Calculations on NbW3S7Se [Pm] with PBE+D3(BJ) yield a cell volume per atom of 17.9 Å3/atom. With SevenNet-l3i5 (machine-learned potential), we obtain for Nb3W3C5 [Cm] (+0.8% biaxial strain in the (001) plane) a cell volume per atom of 11.8 Å3/atom. With DFT-PBEsol, we obtain for Si4GeSn3 [Cmm2] (ε_biax = +1.6% in the (001) plane) a cell volume per atom of 25.7 Å3/atom. Calculations on W3Mo5N8 [P-3m1] (at 3 GPa) with CHGNet 0.3.0 (machine-learned potential) yield a cell volume per atom of 10.2 Å3/atom. With DFT-r2SCAN, we obtain for Li6MnCl8 [Fm-3m] a cell volume per atom of 18.2 Å3/atom. Calculations on TaNb4P5 [R-3m] (at 12 GPa) with DFT-PBE yield a cell volume per atom of 15.3 Å3/atom. With SevenNet-l3i5 (machine-learned potential), we obtain for Y2AsPSe8 [I-4m2] a cell volume per atom of 29.8 Å3/atom. With rigid-ion Morse (force field), we obtain for SnTiO4 [F-43m] a cell volume per atom of 26.0 Å3/atom. As measured, ZnS (F-43m) at ambient pressure has a volume of 19.09 Å³/atom (diffraction). Calculations on zinc(II) sulfide (ZnS) [F-43m] (under 12 GPa pressure) with DFT-PBE yield a cell volume per atom of 18.0 Å3/atom. With GFN1-xTB (tight binding), we obtain for Pb5Se3Te2 [C2/m] (ε_biax = -1% in the (001) plane) a cell volume per atom of 27.2 Å3/atom. With SevenNet-0 (machine-learned potential), we obtain for CaSrTi2O6 [P4/mmm] a cell volume per atom of 12.0 Å3/atom. When ErTaO4 (P2/c) is measured, the volume is 12.17 Å³/atom (diffraction). With PET-OMat-S (machine-learned potential), we obtain for erbium orthotantalate (ErTaO4) [I-4m2] a cell volume per atom of 14.8 Å3/atom. With DFT (LDA), we obtain for Pt3Al7 [Im-3m] (ε_biax = -2% in the (110) plane) a cell volume per atom of 16.0 Å3/atom. Calculations on NbTaAl6 [P4/mmm] (under 16 GPa pressure) with r2SCAN+SOC yield a cell volume per atom of 14.3 Å3/atom. As measured, CdO (Fm-3m) has a volume of 12.94 Å³/atom (diffraction). Calculations on B1 cadmium(II) oxide with LDA+U yield a cell volume per atom of 12.6 Å3/atom. Experimentally, HgI (I4/mmm) has a volume of 35.39 Å³/atom (diffraction). Calculations on moschelite (HgI) [I4/mmm] with SevenNet-0+D3(BJ) (machine-learned potential) yield a cell volume per atom of 35.1 Å3/atom.